Compound; Symmetry; System; measured; Method; Remark; Result
CdZnO₂; P3m1; -; -; PET-MAD-S 1.6 (machine-learned potential); without LO-TO splitting; maximum zone-center phonon frequency (no LO-TO splitting) 541 cm-1
SnCdGe₂As₄; Cm; -; -; PET-OMat-S (machine-learned potential); without LO-TO splitting; maximum zone-center phonon frequency (no LO-TO splitting) 247 cm-1
WAg; Cmmm; under 7.5 GPa; -; rVV10; -; "electronic DOS in a window of about ±0.2 eV centered on the Fermi energy 0.683 states/eV per atom; average band velocity magnitude at EF 5.703 10⁵ m/s"
MgCd₂SeTe₂; P3m1; -; -; revPBE+D3; -; formation enthalpy -0.6 eV atom⁻¹
Ba₂InVO₆; P4/mmm; at the lattice parameters of Ba₂InNbO₆; -; LDA; -; electronic DOS in a window of about ±0.2 eV centered on the Fermi energy 0.108 states/eV per atom
KBaI₃; Pnma; -; -; WC; -; energy difference ΔE with respect to the P4/mbm phase -63.93 meV atom⁻¹
VTaSe4; Cmmm; -; -; CHGNet 0.3.0 (machine-learned potential); -; mean atomic volume 23 Å³/atom
Tl₂MoO₆; P-31m; -; -; vdW-DF-C09; -; average electron effective mass 0.36 m₀
strontium zinc oxide; P4/mmm; -; SrZnO2 (Pnma): volume = 13.90 Å³/atom (diffraction); PBEsol; -; mean atomic volume 14 Å³/atom
SrHgPBr; Pmm2; -; -; MACE-MPA-0 (machine-learned potential); -; lowest zone-centre optic mode frequency (negative when imaginary) 36.71 cm-1
ScGe; Cmcm; -; -; PET-MAD-S 1.6 (machine-learned potential); -; formation enthalpy -0.9 eV atom⁻¹
Nb₃HfO₈; Imm2; -; -; PBE; -; electronic DOS in a window of about ±0.4 eV centered on the Fermi energy 0.272 states/eV per atom
V₃Sb₂; R-3m; (0001) biaxial strain, ε = +1%; -; MACE-MPA-0 (machine-learned potential); -; "total energy per atom referenced to zero strain 2.247 meV atom⁻¹; mean in-plane stress σ∥ (positive = tensile) 1.961 GPa"
IrIn₆Sn₂O₈; Fm-3m; -; -; SCAN; -; computed VBM–CBM gap 0.0 eV
CsCl-type rubidium bromide; -; at the lattice parameters of CsBr; unstrained RbBr (Fm-3m): band gap = 7.7 eV (single crystal); PBEsol; -; computed smallest direct gap 3.816 eV
Sn₃GeSe₄; Imma; -; -; r2SCAN; -; "density 5.626 g/cc; average distance from each atom to its closest neighbor 2.689 Å; a-axis length 5.969 Å; lattice constant b 5.970 Å; lattice constant c 24.67 Å"